compound, space group, system, theory, remark, result, experimental value
ZnCdS2, "Ima2, orthorhombic", -, PBE, -, E_f -0.72 eV per atom, -
Si3Ge8C, "Pm, monoclinic", -, GFN1-xTB (tight binding), -, lowest ω_opt(Γ) (< 0 if imaginary) 45.90 cm-1, -
Au3Sb, "P-6m2, hexagonal", -, PET-OMat-S (machine-learned potential), -, lowest ω_opt(Γ) (< 0 if imaginary) 34.16 cm-1, -
Al2YN3, "Cmcm, orthorhombic", -, PBEsol, -, calculated electronic band gap 1.69 eV, -
HfZrO4, "R-3m, rhombohedral", keeping the ZrTiO4 lattice, MACE-MPA-0 (machine-learned potential), -, "elastic stiffness coefficient c44 182.9 GPa; Poisson's ratio from the Hill-averaged bulk and shear moduli 0.345; longitudinal acoustic velocity (polycrystalline average) 7.337 km/s; speed of sound (shear waves, polycrystal) 3.571 km/s; Debye temperature derived from elastic moduli 546.7 K", -
In4Al2As3Sb3, P3m1, -, PET-OMat-S (machine-learned potential), -, "elastic stiffness coefficient c44 21.21 GPa; Poisson's ratio from the Hill-averaged bulk and shear moduli 0.277; Vickers hardness (empirical model) 3.605 GPa; longitudinal acoustic velocity (polycrystalline average) 3.955 km/s; speed of sound (shear waves, polycrystal) 2.198 km/s; Debye temperature derived from elastic moduli 232.3 K", -
FeCoB, "Ima2, orthorhombic", -, MACE-MPA-0 (machine-learned potential), -, bulk modulus 240 GPa, -
Zn2HfGeO6, R3, at 4 GPa, GLLB-SC, doubtful, directional harmonic mean hole mass ⟨1/mh*⟩⁻¹ 3.852 m₀, -
NiCo2Ir, "Pmm2, orthorhombic", -, PBE, -, ρ 12.78 g/cm3; average nearest-neighbour interatomic distance 2.541 Å; a-axis lattice constant 2.611 Å; unit cell dimension b 4.138 Å; unit-cell parameter c 4.436 Å; mean Ir-site bond distance (CN = 12) 2.573 Å, -
Al6PAs3Sb2, Pmm2, -, PBEsol+D3, -, electron effective mass m* 0.38 m₀, -
Ta3Al3As8, "P-6, hexagonal", -, PET-OMat-S (machine-learned potential), -, GH 8.13 GPa; E_Hill 22.31 GPa; elastic stiffness coefficient c11 57.57 GPa; elastic stiffness coefficient c12 22.75 GPa; elastic stiffness coefficient c13 17.47 GPa; elastic stiffness coefficient c33 37.74 GPa, -
MoNbS3Se, "P3m1, trigonal", -, GFN1-xTB (tight binding), -, DOS within ~0.2 eV of EF 0.785 states/eV per atom, -
ZnMg3S3Se, "Pmm2, orthorhombic", -, PBEsol, -, electron effective mass m* 0.22 m₀, -
AlGa3N4, "Pm, monoclinic", -, GLLB-SC, -, calculated electronic band gap 3.62 eV, "AlGa3N4 (alloy, P63mc): band gap = 3.95 eV (film, 106 nm, 300 K, spectroscopic ellipsometry)"
epsilon-FeSi, P213, +0.5% biaxial strain in the (111) plane, PBE, doubtful: the gap is so narrow that the bands may be crossed or inverted, calculated direct band gap 0.159 eV, "unstrained FeSi (P213): smallest direct gap = 0.08 eV (single crystal, 4.2 K, infrared reflectivity and THz spectroscopy)"
cubic calcium difluoride, -, ε_biax = +2% in the (001) plane, PBEsol, -, lowest ω_opt(Γ) (< 0 if imaginary) 233.3 cm-1, -
Nb2CSi, "R-3m, rhombohedral", -, PET-OMat-S (machine-learned potential), -, GH 36.64 GPa; E_Hill 102.9 GPa; elastic stiffness coefficient c11 250.6 GPa; elastic stiffness coefficient c12 121.7 GPa; elastic stiffness coefficient c13 164.3 GPa; elastic stiffness coefficient c33 207.2 GPa, -
Cd5S4Se, "R3m, rhombohedral", -, PET-OMAD-S (machine-learned potential), -, E_f -0.62 eV per atom, -
NiPtGeSi, "Pm, monoclinic", -, PBE, -, DOS within ~0.2 eV of EF 0.362 states/eV per atom, -
K8SeO3, "Pm-3m, cubic", -, PBE, -, static dielectric constant 11.7, -
ZrHf7N8, "P-6m2, hexagonal", -, MACE-MPA-0 (machine-learned potential), -, lowest ω_opt(Γ) (< 0 if imaginary) 45.96 cm-1, -
Mn4Se3Te, "Pmm2, orthorhombic", -, PBE, -, maximum first-shell Mn–neighbour separation r_max 3.237 Å, -
lithium metathiogermanate, "Cc, monoclinic", -, PET-OMAD-S+D3(BJ) (machine-learned potential), -, volume per atom 19.0 Å^3/atom, -
AlMoN, "P4/nmm, tetragonal", keeping the NbAlN lattice, BLYP, -, DOS within ~0.2 eV of EF 0.573 states/eV per atom, -
AlBNSb, "R3m, rhombohedral", -, PBE+D3(BJ), -, lowest ω_opt(Γ) (< 0 if imaginary) 85.07 cm-1, -
TiHf3SSe7, -, "free-standing 2D crystal, biaxially strained in plane by +4%", PBEsol, -, average nearest-neighbour interatomic distance 2.610 Å; vertical distance between the top and bottom atoms 3.107 Å; shortest Hf–neighbor distance in the first coordination shell 2.550 Å; maximum first-shell Hf–neighbour separation r_max 2.704 Å, -
MgKCsSe2, "P-4m2, tetragonal", P = 1.5 GPa, GLLB-SC, -, electron effective mass m* 0.43 m₀, -
tetragonal hafnium dioxide, -, -2% [001] uniaxial strain, GW (G0W0@PBE), -, calculated direct band gap 6.183 eV, unstrained HfO2 (phase not stated): smallest direct gap = 5.9 eV
fluorite-type Ga2Pt, -, -, PBE, -, DOS within ~0.2 eV of EF 0.425 states/eV per atom; Fermi-surface average of vF 9.738 10⁵ m/s; GH 21.67 GPa; E_Hill 61.00 GPa; elastic stiffness coefficient c11 130.2 GPa; elastic stiffness coefficient c12 99.44 GPa, -
Ge5Si11, "Pm, monoclinic", ε_biax = -1% in the (010) plane, GFN1-xTB (tight binding), -, volume per atom 22.4 Å^3/atom, -
GeSi3O8, "C2/m, monoclinic", -, r²SCAN, -, calculated electronic band gap 4.82 eV, -
WMo2Zr3N6, "P3m1, trigonal", -, PBE, doubtful: it includes the strain energy of another functional's geometry, E_f -0.83 eV per atom, -